Simulation summary

ordered Sn0.5Ge0.2Si0.3 (space group No. 44), -1.6% biaxial strain in the (100) plane / DFT (PBEsol) / V/N 27.0 Å³ per atom
CuSnBi (space group No. 216), at 1.5 GPa / PBEsol+D3(BJ) / V/N 22.3 Å³ per atom
MgCd3S2Se2 (space group R3m) / DFT (PBEsol) / V/N 25.8 Å³ per atom
RuPb2 (space group No. 140), at 3 GPa / OFR2 / V/N 20.8 Å³ per atom
HfZrPtS6 (space group No. 8) / r2SCAN+rVV10 / V/N 21.4 Å³ per atom
Mg3Mn3Se4Te2 (space group No. 156) / PET-OMat-S (machine-learned potential) (remark: not the ground state) / V/N 28.6 Å³ per atom
ordered Ni2Sn0.5Si0.5O4 (space group No. 216) / DFT (PBEsol) / V/N 10.1 Å³ per atom
eta-AuSn4 (space group Ccce) / PBEsol+D3(BJ) / V/N 23.8 Å³ per atom [measured: AuSn4 (Aea2): volume = 24.84 Å³/atom (diffraction)]
Mg2RuAl (space group No. 194) / DFT (PBEsol) / V/N 17.4 Å³ per atom
ordered InTe0.5S0.5 (space group No. 31) / DFT-LDA (remark: doubtful: it relaxed to a cell whose proportions differ from the given one's by over 8%) / V/N 26.8 Å³ per atom
BaPdSb (space group No. 187) / r2SCAN meta-GGA / V/N 30.2 Å³ per atom
Zr2Nb2CN (space group No. 156) / PET-MAD-S 1.6 (machine-learned potential) / V/N 15.5 Å³ per atom
Zn4Sn3GeN8 (space group P1), at 10 GPa / r2SCAN+D3(BJ)-ATM / V/N 12.1 Å³ per atom
indium(III) antimonide (space group No. 136) / DFT (PBEsol) / V/N 36.7 Å³ per atom [measured: InSb (F-43m): volume = 33.85 Å³/atom (diffraction)]
Ga2AlBN4 (space group No. 111), +1.5% biaxial strain in the (001) plane / MS2 / V/N 9.9 Å³ per atom
ordered Zr1.5Ti0.5VC3 (space group No. 156) / r2SCAN meta-GGA / V/N 11.2 Å³ per atom